Computed values

Compound; Space group; Case; Method; Volume [Å³/atom]; experiment
Pd7PtIn4; P-1; -; HSEsol; 16.0; -
Na2BaSiSe4; I-42m; -; SCAN; 27.9; -
AlB4N3P2; R3m; biaxially strained by -1% in the (0001) plane; r2SCAN; 9.0; -
Pb4Cd2SeS3Te2; Cm; -; PBEsol; 26.4; -
CuInSiTe3Se; P1; -; PBEsol; 27.9; -
trirutile ZnTa2O6; -; -1.5% strain applied along the [001] axis; MACE-MPA-0 (machine-learned potential); 11.8; unstrained ZnTa2O6 (Pbcn): volume 11.32 Å³/atom (diffraction)
ordered Zn0.5Hg0.5S; Pmn21; biaxially strained by -0.75% in the (001) plane; PET-OMAD-S (machine-learned potential); 23.1; -
chalcopyrite CuGaSe2; I-42d; +1.5% biaxial strain in the (110) plane; r²SCAN+D3(BJ); 21.9; unstrained CuGaSe2 (I-42d): volume 21.76 Å³/atom (293 K, diffraction)
RuPtAgAl3; Amm2; -; r2SCAN; 14.8; -
Cd2SnO4; C2/m; -; PBEsol; 13.4; Cd2SnO4 (Pbam): volume 12.51 Å³/atom (diffraction)
LiPbIrH6; F-43m; -; HSE06; 10.8; -
In2Al2P3Sb; R3m; biaxially strained by +2% in the (11-20) plane; HISS; 25.5; -